Compound; Space group; System; Method; Remark; Result; expt.
TiZnBi; -; (001)-oriented slab, ~14 Å slab cut parallel to the {001} planes of the tetragonal parent structure; HSE03+SOC; -; E_vac − E_F 4.11 eV; -
thortveitite-type scandium digermanate; -; bismuth atom occupying a germanium lattice site, 1 out of 6; LDA; -; "total spin magnetic moment of the cell 1 Bohr magnetons; highest spin moment of any atom 0.236 Bohr magnetons"; -
Lu₃ScHfN₄; No. 8; -; PBEsol; -; volume per atom 13.8 Å^3/atom; -
SrPd₂Bi; No. 166; phosphorus atom occupying a bismuth lattice site, 1 out of 8; r²SCAN+SOC; doubtful; density of electronic states g(E) within roughly 0.4 eV on either side of the Fermi level 0.447 states/eV per atom; -
PdAu6Cu; P4/mmm; neutral Cu-on-Pd antisite, 32-atom cell; HSEsol; -; density of electronic states g(E) within roughly 0.4 eV on either side of the Fermi level 0.245 states/eV per atom; -
yttrium indate; No. 185; sulfur atom occupying an oxygen lattice site (site 3 of 4), 1 out of 18; HSEsol; -; "calculated maximum bandgap in the neighbourhood of the Fermi energy 3.004 eV; calculated energy gap between occupied and unoccupied states 3.004 eV"; undoped YInO3 (P63cm): band gap = 3.8 eV (powder, diffuse reflectance edge)
zinc-blende GaSb; F-43m; -; HSE06; -; "calculated maximum bandgap in the neighbourhood of the Fermi energy 0.737 eV; calculated energy gap between occupied and unoccupied states 0.737 eV"; band gap = 0.7 eV (zincblende, 300 K)
Sn₅Te₆; No. 12; -; rVV10; -; "unit-cell parameter a 7.697 Å; lattice constant b 4.442 Å; lattice parameter c 21.90 Å"; -
delta′-niobium(III) nitride; -; titanium atom occupying a niobium lattice site, 1 out of 18; r²SCAN+rVV10; -; density of electronic states g(E) within roughly 0.4 eV on either side of the Fermi level 0.231 states/eV per atom; -
TiCo4Pt; F-43m; neutral Pt vacancy, 24-atom cell, from the pure elements; PBEsol; doubtful; ΔE_f 3.30 eV; -
W₅Ag; -; (010)-oriented slab, ~14 Å thick ({100} of the parent cubic lattice), outermost W replaced by Ta; LDA; -; density of electronic states g(E) within roughly 0.2 eV on either side of the Fermi level 1.126 states/eV per atom; -
Sn₃Ge₄; No. 12; -; PET-MAD-S 1.6 (machine-learned potential); -; formation enthalpy 0.03 eV/atom; -